Computed values

compound, space group, system, method, volume [Å³ per atom], measured
monoclinic HfTa4C3N, Cm, +1% axial strain in the [100] direction, PET-OMAD-S (machine-learned potential), 12.1, -
rhombohedral MgGaSbS, R3m, -, DFT (PBEsol), 26.0, -
monoclinic Zn4SiGe3O12, Cm, +1% (010) biaxial strain, r2SCAN meta-GGA, 13.2, -
chalcopyrite zinc tin antimonide, -, -, DFT (PBEsol), 31.0, -
orthorhombic VCoGe, Pnma, -0.8% (001) biaxial strain, DFT (PBEsol), 12.3, -
tetragonal silver gallium telluride (AgGaTe2), I-42d, at a pressure of 2 GPa, DFT (PBEsol), 28.7, AgGaTe2 (I-42d) at ambient pressure: volume 29.51 Å³/atom (diffraction)
rhombohedral Ti3PtS8, R-3m, +1.5% (0001) biaxial strain, HSE06+D3, 20.2, -
trigonal In3Ag2Co2Sb3, P3m1, -, HSEsol, 20.4, -